First-principles data

With PBE, we obtain for a two-dimensional crystal of diindium tritelluride an average nearest-neighbor distance of 2.958 Å, a geometric thickness (center to center of the outermost atoms) of 7.090 Å, a unit-cell parameter a of 4.272 Å and an average distance from the In site to its 6 nearest neighbors of 3.044 Å. With PBEsol, we obtain for GaPtMn (P63/mmc) (+1% strain along [1-100], no Poisson relaxation) a mean density of states in a window of roughly ±0.2 eV centred on EF of 0.582 states/eV per atom, an electron spin polarization in an energy window around EF of -30.06 %, a max. atomic spin moment ms of 3.293 μ_B, a strain energy per atom of 1.173 meV atom⁻¹ and a uniaxial normal stress (compression negative) of 2.599 GPa. Calculations on tetragonal perovskite barium titanium oxide with PBEsol yield a formation energy per atom of -3.23 eV per atom. Measurements on it find a formation enthalpy of -1660 kJ/mol (298 K, Barin's thermochemical tables). With PW91+SOC, we obtain for hexagonal tungsten mononitride (P-6m2) a mean density of states in a window of roughly ±0.2 eV centred on EF of 0.529 states/eV per atom and an average Fermi velocity of 6.585 10⁵ m/s. Calculations on NbTaCSi (R3m) with PBE yield a minimum optical phonon frequency ω_min at the Γ point (imaginary modes negative) of 136.3 cm⁻¹. Calculations on ordered ZnSe0.5Te0.5 (P3m1) (applied [11-20]–[1-100] shear of +4.5%) with LDA (remark: doubtful: it includes the strain energy of another functional's geometry) yield a strain energy per atom of 3.931 meV atom⁻¹. Calculations on Ti2Sr2P2OF2 (I4/mmm) with LDA+SOC yield a calculated band gap of 0.00 eV. With vdW-DF-C09, we obtain for NaLiNb2S6 (R32) (remark: doubtful: it includes the strain energy of another functional's geometry) a formation energy per atom of -1.12 eV per atom. Calculations on tetragonal cesium superoxide (-1% equibiaxial strain in (001)) with PBEsol yield a mean density of states in a window of roughly ±0.2 eV centred on EF of 2.170 states/eV per atom, an average Fermi velocity of 1.039 10⁵ m/s, a strain energy per atom of 0.864 meV atom⁻¹ and a mean in-plane stress σ∥ (positive = tensile) of -0.603 GPa. Calculations on TiSi5N8 (F-43m) with LDA yield a directional harmonic mean hole mass ⟨1/mh*⟩⁻¹ of 0.855 mₑ. Calculations on ordered Cd0.5Zn0.5Te (P3m1) (-3% equibiaxial strain in (0001)) with PBEsol yield an ε⊥ (normal to the (0001) plane) of 2.040 %. Calculations on LuGe2TaO6 (P4/mmm) with SevenNet-l3i5 (machine-learned potential) yield a minimum optical phonon frequency ω_min at the Γ point (imaginary modes negative) of -343.1 cm⁻¹. With WC, we obtain for Bi2Na (Fd-3m) (remark: doubtful: the k-mesh, or the interpolation on it, may be too coarse) a mean density of states in a window of roughly ±0.2 eV centred on EF of 0.628 states/eV per atom. With PET-MAD-S 1.6 (machine-learned potential), we obtain for Hg2SnSe2Te (Imm2) (remark: without LO-TO splitting) a highest phonon wavenumber at q = 0 (without LO–TO splitting) of 145 cm⁻¹. With PBEsol, we obtain for layered perovskite MoSr2O4 (-1.6% equibiaxial strain in (100)) a length of lattice vector c of 12.60 Å, a crystal density of 5.921 g/cm3, an average nearest-neighbor distance of 2.090 Å, a shortest bond length from O to its first coordination sphere of 1.907 Å, a maximum distance from O to its first-shell neighbors of 2.074 Å and an ε⊥ (normal to the (100) plane) of 0.925 %. Experiment gives unstrained MoSr2O4 (K2NiF4 type, tetragonal, I4/mmm) a = 3.917, c = 12.859 Å (powder X-ray diffraction). Calculations on Hf4S5TeSe2 (Cm) with optB88-vdW yield a volume per atom of 24.2 Å³ per atom. With PBEsol, we obtain for MoTiN2 (Cc) (+1.5% equibiaxial strain in (100)) a mean density of states in a window of roughly ±0.4 eV centred on EF of 0.376 states/eV per atom, a strain energy per atom of 9.120 meV atom⁻¹ and a mean in-plane stress σ∥ (positive = tensile) of 10.37 GPa. Calculations on Ba2LaTaO6 (C2/m) (+2% biaxial strain in the (001) plane) with PET-OMAD-S (machine-learned potential) yield a strain energy per atom of 5.623 meV atom⁻¹ and a mean in-plane stress σ∥ (positive = tensile) of 2.785 GPa. Calculations on Pb2MnSr (P4/nmm) with PET-OMat-S (machine-learned potential) yield a volume per atom of 31.1 Å³ per atom. With PBE, we obtain for Sr2HfNbO6 (P4/mmm) (+2.25% uniaxial strain along [001], other dimensions held) an average nearest-neighbor distance of 2.220 Å, a shortest bond length from Sr to its first coordination sphere of 2.900 Å and a maximum distance from Sr to its first-shell neighbors of 2.932 Å. With PET-OMat-S (machine-learned potential), we obtain for IrTi3Si4 (Pm) (remark: without LO-TO splitting) a highest phonon wavenumber at q = 0 (without LO–TO splitting) of 429 cm⁻¹. With PBEsol, we obtain for AgNaKI3 (Pmm2) a formation energy per atom of -1.08 eV per atom. With LDA (VWN), we obtain for Sn2Fe3Mn3 (P4mm) a calculated band gap of 0.00 eV. Calculations on cubic strontium titanium oxide (Pm-3m) (at 5 GPa) with PBE yield a calculated band gap of 1.90 eV. In the lab, SrTiO3 (Pm-3m) at ambient pressure shows a band gap of 3.2 eV (298 K). Calculations on Ni2Na7CsO6 (C2/m) with PBE+U yield a calculated band gap on the k-point mesh, which may exceed the true gap (0 if below 0.1 eV) of 1.79 eV. Calculations on AlNaSi2O6 jadeite (-1.5% equibiaxial strain in (001)) with r2SCAN yield a volume per atom of 9.8 Å³ per atom. As measured, unstrained AlNaSi2O6 (C2/c) has a volume of 10.02 Å³/atom (55 K, diffraction). Calculations on Cu2AuAgLa4Se8 (P2) (uniaxial strain ε = -3% along [010]) with PET-OMat-S (machine-learned potential) yield a strain energy per atom of 2.446 meV atom⁻¹ and a uniaxial normal stress (compression negative) of -1.070 GPa. Calculations on ordered Si2.5Ge0.5N4 (Pm) (uniaxial strain ε = +2.4% along [010]) with PBEsol yield a directional harmonic mean hole mass ⟨1/mh*⟩⁻¹ of 1.017 mₑ, a strain energy per atom of 8.648 meV atom⁻¹ and a uniaxial normal stress (compression negative) of 10.61 GPa. Calculations on Fe6CoPt (P4/mmm) (+1.6% biaxial strain in the (100) plane) with r2SCAN yield a magnetization M of 2.41 Bohr magnetons per atom. Calculations on WSnSe4 (P2/m) with r2SCAN yield a mean density of states in a window of roughly ±0.2 eV centred on EF of 0.319 states/eV per atom. With PBE, we obtain for A15 AlV3 (ferromagnetic) a magnetization M of 0.23 Bohr magnetons per atom. Calculations on Na3As-type Rb3As (P63/mmc) with r2SCAN (remark: without LO-TO splitting) yield a highest phonon wavenumber at q = 0 (without LO–TO splitting) of 102 cm⁻¹.